First-principles data

Task: estimate the HSE06 hybrid DFT result for Na2Fe2MoO5 in C2.
Answer: band gap by HSE06 1.77 eV

Task: estimate the HSE06 hybrid DFT result for CuNi3O4 in I4/mmm.
Answer: band gap by HSE06 2.24 eV

Task: estimate the HSE06 hybrid DFT result for CsNiCl3 in P63/mmc.
Answer: band gap by HSE06 4.50 eV
Measurements on it find an optical gap of 3.51 eV (powder, diffuse reflectance).

Q: What does HSE06 hybrid DFT give for Cr3O5 in C2/c?
A: The band gap by HSE06 is 0.15 eV.